crystal  symmetry  case  functional  remark  result  experimental value
Pd2AsSe  P2_1/c  V_As^{×}, 32-atom cell, chemical potentials of the pure elements  r2SCAN  -  defect formation energy 0.77 eV  -
RhPtNi2 (100)  I-4m2  5.5 Å slab  PBEsol  -  density of states within about 0.2 eV of the Fermi level 1.601 states/eV per atom; spin polarisation near the Fermi level -24.95 %; largest spin moment on one atom 0.743 μB  -
Ta3W2Mo2P7  P3m1  V_P^{×} (site 1 of 7), cell size N_atoms = 42  MS-PBEl  -  density of states within about 0.4 eV of the Fermi level 0.414 states/eV per atom  -
Ta4Nb4Mo (110)  I4/mmm  13.8 Å slab  HSE12  -  theoretical band gap 0.00 eV  -
Sc4CSb2  I4/mmm  neutral Sc vacancy (14-fold site), 35-atom cell  r2SCAN+D3(BJ)-ATM  -  density of states within about 0.4 eV of the Fermi level 0.649 states/eV per atom  -
cubic zinc peroxide  -  -  r2SCAN  -  theoretical widest gap near the Fermi level 2.883 eV; theoretical gap between filled and empty levels 2.883 eV  ZnO2 (Pa-3): band gap = 4.6 eV (nanostructure, optical absorption)
PdP2S6  C2  sheet, 3 layers  HSE06+D3  -  mean distance to the nearest neighbour 2.060 Å; height between the outermost atoms 16.43 Å; mean spacing of the layers 6.638 Å  -
TiMnIrSn (110)  F-43m  4.4 Å slab  r2SCAN+rVV10  doubtful  net moment 0.76 μB per atom  -